Within PBEsol, magnesium boron nitride (P4/mmm, tetragonal) (+2.4% uniaxial strain along [001]) is found to have a lowest q = 0 optical phonon frequency ν_opt (minus sign if imaginary) of 146.4 cm⁻¹, a κ_l,avg (300 K) of 14.93 W m-1 K-1, a phonon thermal conductivity κ_ph in the plane normal to c at 300 K of 17.20 W m-1 K-1, a lattice thermal conductivity κ_L along c at 300 K of 10.39 W m-1 K-1 and a κ_l,avg (300 K, no isotope scattering) of 15.32 W m-1 K-1.
RbCd2BO3Cl2 (R32) was studied in r2SCAN, where its mean atomic volume equals 25.5 Å^3/atom.
Within WC, Ti5Nb3 (P4/mmm, tetragonal) (remark: doubtful: it includes the strain energy of another functional's geometry) is found to have an E_f of 0.07 eV atom⁻¹.
AlIn2GaO4F4 (Cm, monoclinic) was studied in HISS+SOC (remark: doubtful), where its orientationally averaged effective hole mass (harmonic average) equals 6.824 m0.
MgCd2Zn4O7 (Cm, monoclinic) was studied in HSE06, where its lowest q = 0 optical phonon frequency ν_opt (minus sign if imaginary) equals 70.40 cm⁻¹.
Within r2SCAN, CdZn2Se3 (Imm2, orthorhombic) (at 4 GPa) is found to have an a of 4.009 angstrom, a unit-cell parameter b of 12.10 angstrom, a unit cell dimension c of 5.738 angstrom, a density ρ of 5.727 g/cm^3, a mean NN distance of 2.437 angstrom and a minimum first-shell distance around Se of 2.404 angstrom.
Zr4AsP (Imma) was studied in MACE-MPA-0 (machine-learned potential), where its B_0 equals 158 GPa.
Within HISS, Ca2Pd3Si (R-3m, rhombohedral) is found to have an elastic modulus C33 of 190.2 GPa, an elastic modulus C44 of 21.29 GPa, a Hill-averaged Poisson ratio of 0.334, an isotropic aggregate V_P of 4.760 km s⁻¹, a S-wave velocity of the polycrystalline material of 2.376 km s⁻¹ and a Debye temperature from elastic wave velocities of 300.8 K.
Within HISS+SOC, ordered In0.5Al0.5 (P-1, triclinic) (on the lattice of InSn) is found to have a calculated E_g of 0.00 eV.
SrYAl4 (F-43m, cubic) was studied in r2SCAN+SOC, where its calculated E_g equals 0.00 eV.
HfNbTa2Ge2 (Cmcm, orthorhombic) (at 2.5 GPa) was studied in r2SCAN, where its mean atomic volume equals 17.5 Å^3/atom.
3C-SiC (F-43m) (-0.5% biaxial strain in the (111) plane) was studied in CAM-B3LYP, where its mean atomic volume equals 10.2 Å^3/atom. Measurements on unstrained SiC (F-43m) find a volume of 10.35 Å³/atom (diffraction).
WSi3C4 (Amm2, orthorhombic) was studied in PBEsol, where its E_f equals 0.17 eV atom⁻¹.
Within HSE06, silver aluminium selenide (P-4m2, tetragonal) (-1.2% biaxial strain in the (001) plane) is found to have a calculated E_g of 1.89 eV. Measurements on unstrained AgAlSe2 (I-42d) find a band gap of 2.55 eV.
NbMoSe3Te (P3m1) (-3% biaxial strain in the (0001) plane, other dimensions held) was studied in r2SCAN+D3(BJ) (remark: without LO-TO splitting), where its highest phonon wavenumber at q = 0 (without LO–TO splitting) equals 322 cm⁻¹.
Within HSE06, Sr4MnPdO6 (C2/m, monoclinic) (remark: doubtful) is found to have a mean atomic volume of 15.1 Å^3/atom.
Cs4TlCl5 (I4, tetragonal) (-1.2% uniaxial strain along [100]) was studied in N12-SX, where its calculated E_g equals 5.24 eV.
Within BLYP, InGa2Zn (R-3m, rhombohedral) is found to have a density of electronic states g(E) within roughly 0.2 eV on either side of the Fermi level of 0.372 states/eV per atom and a Fermi velocity averaged over the Fermi surface of 12.88 10⁵ m/s.
NaMgAs (F-43m) was studied in M08-HX, where its calculated E_g equals 3.77 eV.
Within PBEsol, ScGaAlN3 (P-3m1, trigonal) (remark: doubtful) is found to have a lattice thermal conductivity κ_L along c at 300 K of 5.409 W m-1 K-1.
Within HSE06, Cu2HgSnSTe2Se (Cm, monoclinic) is found to have an E_f of -0.31 eV atom⁻¹.
Within PBEsol, PdMn7 (Fm-3m) (-3% biaxial strain in the (001) plane) (remark: doubtful) is found to have a density ρ of 9.418 g/cm^3, a mean NN distance of 2.420 angstrom, a minimum first-shell distance around Pd of 2.420 angstrom, a longest Pd–neighbour distance in the first coordination sphere of 2.518 angstrom and a relative change in the (001) interplanar spacing of 4.712 %.
Within BLYP, dimagnesium carbide (Fm-3m, cubic) (+3% biaxial strain in the (001) plane, other dimensions held) is found to have a lowest q = 0 optical phonon frequency ν_opt (minus sign if imaginary) of 319.1 cm⁻¹.
Ca3AlO (Pm-3m) was studied in HSE03 (remark: without LO-TO splitting), where its highest phonon wavenumber at q = 0 (without LO–TO splitting) equals 281 cm⁻¹.
Within PBEsol, ordered In0.75Ga0.25N (P-43m, cubic) is found to have a mean atomic volume of 14.4 Å^3/atom.
Within Stillinger-Weber (force field), Hg3Zn2Se2Te3 (Imm2, orthorhombic) is found to have a B_0 of 49 GPa.
Within r2SCAN+SOC, TiPdAs (P-62m, hexagonal) is found to have a density of electronic states g(E) within roughly 0.2 eV on either side of the Fermi level of 0.508 states/eV per atom, a maximum atom-resolved spin moment of 0.603 μ_B and a maximum on-site orbital magnetic moment (absolute value) of 0.001 μ_B.
ZrSn3Te7Se (Pm) was studied in HSE06, where its calculated E_g equals 0.00 eV.
Within MACE-MPA-0 (machine-learned potential), SrPd2GeP (I4mm, tetragonal) is found to have an E_f of -0.77 eV atom⁻¹.
Au4Si (I-42m, tetragonal) (-4.5% uniaxial strain along [110]) was studied in LDA, where its calculated E_g equals 0.00 eV.
Within LDA, In7NP6 (I-4m2) (remark: doubtful: the gap is so narrow that the bands may be crossed or inverted) is found to have a calculated smallest direct gap of 0.057 eV.
GeNb3C3Sn (Pmm2, orthorhombic) was studied in rVV10, where its density of electronic states g(E) within roughly 0.2 eV on either side of the Fermi level equals 0.502 states/eV per atom, its G_H equals 29.94 GPa, its Young's modulus (Voigt–Reuss–Hill average) equals 82.91 GPa and its Hill-averaged Poisson ratio equals 0.385.